Calculated properties

compound & space group & case & theory & remark & result & experimental value \\
\hline
Ba2InGa3 & Fmmm & neutral Ga vacancy (site 2 of 2), 24-atom cell, from the pure elements & r2SCAN+D3(BJ) & - & E$_{form}$ 1.7 eV & - \\
rhombohedral NiPd$_{3}$Sb$_{8}$ & No. 148 & - & HSE & - & electronic DOS in a window of about ±0.4 eV centered on the Fermi energy 0.268 states/eV per atom & - \\
orthorhombic AgCu$_{5}$ & No. 38 & (010)-oriented surface, 5.3 Å thick film & r2SCAN+D3(BJ) & doubtful & electronic DOS in a window of about ±0.2 eV centered on the Fermi energy 0.397 states/eV per atom & - \\
Ba2MgSO6 & Fm-3m & - & GGA-PBEsol & - & volume per atom 12 Å3/atom & - \\
TaPt & P4/nmm & (110) surface, 11.8 Å film & GGA-PBEsol & - & surface energy 2.2 J m-2 & - \\
trigonal CdCl$_{6}$InTi & No. 149 & (11$\bar{2}$0)-oriented surface, 6.6 Å thick film & HSE & - & net magnetization 0.1 Bohr magnetons per atom & - \\
CoPt2 & I4/mmm & Ni substituting for Pt, 1 in 18 & GGA-PBEsol & - & electronic DOS in a window of about ±0.4 eV centered on the Fermi energy 1.075 states/eV per atom; spin polarization near the Fermi level -39.83 %; total magnetization of the cell 24.47 μ_B; largest atomic spin magnetic moment 2.010 μ_B & - \\
monoclinic Fe$_{5}$Ga$_{7}$Sc & No. 8 & neutral Fe vacancy defect (Vac$_\text{Fe}$) (next to 3 Fe and 7 Ga), 26-atom supercell & HSE & - & electronic DOS in a window of about ±0.4 eV centered on the Fermi energy 0.282 states/eV per atom; spin polarization near the Fermi level -18.86 %; total magnetization of the cell 23.01 μ_B; largest atomic spin magnetic moment 3.016 μ_B & - \\
trigonal AgAuPdSn & No. 156 & (11$\bar{2}$0)-oriented surface, 4.6 Å thick film & r2SCAN+D3(BJ)+SOC & doubtful & electronic DOS in a window of about ±0.2 eV centered on the Fermi energy 0.375 states/eV per atom & - \\
orthorhombic lanthanum disulphide & No. 71 & - & N12 & - & enthalpy of formation -1.8 eV per atom & LaS2 (phase not stated): formation enthalpy -656 kJ/mol (298 K) \\
triclinic cupric tungstate & No. 2 & - & GGA-PBEsol & not the ground state & electronic DOS in a window of about ±0.4 eV centered on the Fermi energy 0.209 states/eV per atom; spin polarization near the Fermi level -23.85 %; largest atomic spin magnetic moment 0.607 μ_B & ordered moment 0.67 μB (for Cu) \\
trigonal Ir$_{2}$O$_{6}$Y & No. 162 & (11$\bar{2}$0)-oriented surface, 7.8 Å thick film & MS-B86bl & not the ground state; doubtful: it includes the strain energy of another functional's geometry & surface energy 1.2 J m-2 & - \\
orthorhombic ordered In$_{0.4}$Ga$_{0.6}$As$_{0.6}$Sb$_{0.4}$ & No. 44 & (100)-oriented surface, 8.5 Å thick film & LDA & - & electron affinity χ 4.0 eV & - \\
Y3Au2Al & P4/mmm & neutral Al vacancy, 24-atom cell & GGA-PBEsol & - & electronic DOS in a window of about ±0.4 eV centered on the Fermi energy 0.740 states/eV per atom & - \\
orthorhombic calcium zirconium trioxide & - & (001)-oriented surface, 5.6 Å thick film & HSE & - & calculated bandgap 4.7 eV & - \\
tetragonal AlRu$_{2}$Si & No. 123 & Ru-site Fe (Fe$_\text{Ru}$), 1 of 16 replaced & r2SCAN+rVV10 & - & electronic DOS in a window of about ±0.4 eV centered on the Fermi energy 0.431 states/eV per atom & - \\